First-principles data

According to PBE, monoclinic GeSi₂N₄ (010) in P2₁/m, no. 11 (4.5 Å thick film) has an electron affinity of 5.29 eV.
At the HSE06@PBE level, monoclinic BiSb₃S₃Te₃ in Cm, no. 8 shows a calculated band gap of 0.52 eV.
At the PET-OMat-S (machine-learned potential) level, cubic Pt₃Pd in Pm3̄m, no. 221 shows a bulk modulus of 225 GPa.
At the PBEsol level, CrB-type NiB (001) (8.9 Å thick film) shows a surface energy of 2.81 J/m2.
At the revPBE level, orthorhombic ordered Zr₀.₂₅Ti₀.₇₅Si₂ in C222, no. 21 shows a density of states within about 0.4 eV of the Fermi level of 0.354 states/eV per atom.
At the Stillinger-Weber (force field) level, Hg5Se2Te3 in Imm2 shows a lowest optical phonon at the zone centre (negative if imaginary) of 33.28 cm⁻¹.
According to PBE+D3(BJ), As substituting for S in CuBiSCl2 in Cmcm (1 in 6) (remark: doubtful: the moment doesn't fit the electron count, so bands are partly filled on this k-mesh) has a net spin moment of the cell of 0.531 μB and a largest spin moment on one atom of 0.104 μB.
According to PBE, orthorhombic Co₂W₂BP (010) in Pmn2₁, no. 31 (5.8 Å thick film) has a work function of 4.84 eV.
According to PBEsol, trigonal MgSiAs₂ (112̄0) in P3m1, no. 156 (10.1 Å thick film) has a calculated band gap of 0.41 eV. When bulk MgSiAs2 (I-42d) is measured, the band gap is 1.83 eV.
At the PBEsol level, rhombohedral Ga₃Ca₂SrGe₃H₃ in R3, no. 146 shows a mean electron effective mass of 0.26 m_e.
At the HSEsol level, a neutral In vacancy defect in WZ InP (cell size N_atoms = 36) shows a calculated widest gap near the Fermi level of 0.588 eV, a net spin moment of the cell of 3 μB and a largest spin moment on one atom of 0.263 μB. In the lab, InP (P63mc) shows a band gap of 1.42 eV (nanostructure, 300 K, photoluminescence).
According to PBE+D4, the (010) surface of BiSb3SeTe5 in Cm (4.3 Å film) has an electron affinity of 3.53 eV.